Calculated properties

| Crystal | Space group | Case | Method | Remark | Result | measured |
|---|---|---|---|---|---|---|
| AlCuRh | P3m1, #156 | at 9 GPa | DFT (PBEsol) | - | average volume per atom 12.6 Å^3/atom | - |
| SnBiSbTe4 | - | sheet, -1% biaxial strain in its plane | HSE06@PBE | - | EA 3.89 eV | - |
| GaSc<sub>2</sub>Y<sub>3</sub>N<sub>6</sub> | P3m1, #156 | - | DFT (PBE) | doubtful: it includes the strain energy of another functional's geometry | enthalpy of formation -1.48 eV/atom | - |
| AlAuSe<sub>2</sub> | P6<sub>3</sub>/mmc, #194 | - | mBJ | - | hole effective mass (harmonic mean over directions) 0.588 m_0 | - |
| Li<sub>5</sub>AsO | F-43m, #216 | - | DFT (PBEsol) | - | CBM effective mass 0.09 m_0 | - |
| Ta<sub>2</sub>BiScO<sub>4</sub>S<sub>4</sub> | - | sheet | WC | - | theoretical E<sub>g</sub>^dir 1.819 eV | - |
| MgSnO<sub>2</sub> | P2<sub>1</sub>/m, #11 | - | PBE0@PBE | - | theoretical E<sub>g</sub>^dir 3.895 eV | - |
| BiP3 | R-3m | at 2 GPa | DFT (PBE) | - | lattice parameter a 7.549 Å; cell parameter along the c axis 11.30 Å; calculated density 5.395 g cm⁻³; nearest-neighbor distance averaged over all atoms 2.378 Å; average Bi-site bond length (6 nearest neighbors) 2.921 Å | - |
| ZrRu<sub>2</sub>CaO<sub>6</sub> | R32, #155 | at 5 GPa | DFT (PBEsol) | - | average volume per atom 10.6 Å^3/atom | - |
| Sn<sub>2</sub>CuAg<sub>5</sub> | Pm, #6 | +1% uniaxial strain parallel to [100] | r2SCAN meta-GGA | - | mean density of states in a window of roughly ±0.2 eV centred on E<sub>F</sub> 0.255 states/eV per atom | - |
| Mg<sub>5</sub>Li<sub>3</sub> | P3m1, #156 | - | DFT (PBE) | - | mean density of states in a window of roughly ±0.2 eV centred on E<sub>F</sub> 0.418 states/eV per atom | - |
| ZnKAs | P6<sub>3</sub>/mmc, #194 | - | DFT (PBEsol) | - | lattice parameter a 4.198 Å; cell parameter along the c axis 10.18 Å; calculated density 3.833 g cm⁻³; nearest-neighbor distance averaged over all atoms 2.788 Å | a = 4.23, c = 10.234 Å (diffraction) |